DFT results

compound; space group; method; remark; result; measured
Cr2O4Si; Fddd, #70; vdW-DF-cx; in its own antiferromagnetic order; magnetic moment per atom 0.0 μB/atom; -
L12 FePt3; -; r2SCAN, corrected for spin-orbit coupling; -; E_f -0.3 eV per atom; formation enthalpy = -82.6 kJ/mol (give or take 0.024)
CsVO3; Pbcm; optB88-vdW; -; "a 5.417 angstrom; lattice constant b 12.151 angstrom; unit-cell parameter c 5.807 angstrom"; a = 5.393, b = 12.249, c = 5.786 Å (diffraction, on the paper's own axes)
Ba3MgO9Sb2; P63/mmc, #194; RPBE; -; E_f -2.1 eV per atom; -
rock salt INa; -; B3LYP; -; "highest vibrational frequency at Γ including longitudinal-transverse optical splitting 160 cm⁻¹; longitudinal optical phonon frequency at the Γ point 160 cm⁻¹"; zone-centre LO phonon = 170 cm⁻¹ (rock-salt, neutron scattering)
BiITe; P3m1, #156; revPBE; "it relaxed far from the starting structure; of the electrons alone, at long wavelengths"; "refractive index n 2.58; birefringence Δn 1.33"; -
AuLa; Pnma, #62; r²SCAN; -; atomic volume 28 A^3/atom; -
B2 LuIr; Pm-3m; LAK; -; spin moment per Ir atom 0.47 Bohr magnetons; -
Nb5Ga3; I4/mcm; PBE0; -; atomic volume 17 A^3/atom; volume = 16.78 Å³/atom (diffraction)
La3LuSe6; Pnnm, #58; SCAN; -; "a 14.734 angstrom; lattice constant b 17.725 angstrom; unit-cell parameter c 4.177 angstrom"; a = 14.62, b = 17.574, c = 4.154 Å (single crystal, 193 K, single-crystal X-ray diffraction, on the paper's own axes)
NaCl-type NTb; -; RPBE; -; atomic volume 15 A^3/atom; volume = 15.01 Å³/atom (diffraction)
wurtz-kesterite Li2Se4SnZn; -; vdW-DF2; -; atomic volume 27 A^3/atom; volume = 24.45 Å³/atom (296 K, diffraction)
ferroelectric LiNbO3; R3c; r²SCAN; -; a 5.136 angstrom; a = 5.148 Å (trigonal, single crystal)
half-Heusler HfPdSn; F-43m; optB86b-vdW; -; atomic volume 21 A^3/atom; volume = 20.83 Å³/atom (diffraction)
defect chalcopyrite Ga2S4Zn; -; revPBE+D3; -; computed Eg (direct) 2.55 eV; -
HgO4S; Pmn21, #31; rVV10; -; "a 6.714 angstrom; lattice constant b 4.833 angstrom; unit-cell parameter c 4.898 angstrom"; a = 6.581, b = 4.785, c = 4.821 Å (diffraction, on the paper's own axes)
ClK; -; r2SCAN-L; -; atomic volume 30 A^3/atom; volume = 31.15 Å³/atom (diffraction)
TlPbI3; Cmcm; PBE+D3; D3 may have made this false; "a 4.655 angstrom; lattice constant b 15.072 angstrom; unit-cell parameter c 12.056 angstrom"; a = 4.622, b = 14.871, c = 11.814 Å (295 K, powder X-ray diffraction, on the paper's own axes)
Ga2S5Sn2; Pna21, #33; RPBE; -; E_f -0.6 eV per atom; -
BaMnO3; P63mc, #186; GGA-PBE; -; "a 5.757 angstrom; unit-cell parameter c 4.830 angstrom"; a = 5.7, c = 4.816 Å (powder X-ray diffraction)
MnSn2; I4/mcm, #140; r2SCAN, corrected for spin-orbit coupling; -; E_f 0.0 eV per atom; formation enthalpy = -0.0947 eV/atom (tetragonal, 298 K)
OsAl2; I4/mmm; vdW-DF2; -; computed Eg (direct) 1.11 eV; -
InBr; Cmcm; BLYP; it relaxed far from the starting structure; atomic volume 69 A^3/atom; volume = 32.67 Å³/atom (diffraction)
tetragonal Na3S4Sb; P-421c, #114; OFR2; -; "a 7.053 angstrom; unit-cell parameter c 7.213 angstrom"; a = 7.145, c = 7.277 Å (tetragonal)